DFT results

crystal	space group	case	theory	result	experiment
ZrAgF₆	I4/m	wavelength: 193	HSE06 with independent particles	HSE06 absorption coefficient at 193 nm 29.41 per μm; electronic dielectric constant ε∞ (HSE06, IPA) 2.13; Vd (HSE06 bands) 22.5	-
Mn₃O₄	I4₁/amd	-	r2SCANh	net magnetization 0.00 μ_B/atom	saturation moment per atom 0.2643 μB (spinel, single crystal, magnetometry)
BaZn2O3	Immm	-	DD-r2SCANH with spin-orbit coupling	calculated band gap 4.08 eV	-
InTeS	P2₁	-	r2SCAN+rVV10	G-modulus 8 GPa; Young modulus 21 GPa	-